Simulation summary

## YAsS in No. 11, NM calculation
r2SCAN meta-GGA results
volume: 20.9 Å³ per atom

## TlBiP₂O₈ in No. 6
r²SCAN+rVV10 results
volume: 12.5 Å³ per atom

## Na4BaO3 in C2/m
DFT (PBEsol) results
volume: 16.0 Å³ per atom

## Cu3VO4 in I-42m
r²SCAN+U results
volume: 11.5 Å³ per atom

## W₃Ta₄SrAs₂ in No. 123
r2SCAN meta-GGA results
volume: 18.1 Å³ per atom

## Ni2ZrSn in Fm-3m
DFT (PBE) results
volume: 15.7 Å³ per atom
experimental value: volume = 15.45 Å³/atom (diffraction)

## Ba2BiSbO6 in C2/m
r2SCAN meta-GGA results
volume: 15.7 Å³ per atom
experimental value: volume = 15.54 Å³/atom (diffraction)

## clinopyroxene-type lithium metavanadate
r2SCAN meta-GGA results
volume: 11.6 Å³ per atom

## ZnTl₂Te₂ in No. 115
HSE06+D3 results
volume: 30.0 Å³ per atom

## RhKAsF in No. 123
r2SCAN meta-GGA results
volume: 22.2 Å³ per atom

## AuLa in No. 221
DFT (PBE) results
volume: 27.1 Å³ per atom

## ScNi4Sn in F-43m
r2SCAN meta-GGA results
volume: 13.3 Å³ per atom
experimental value: volume = 13.67 Å³/atom (diffraction)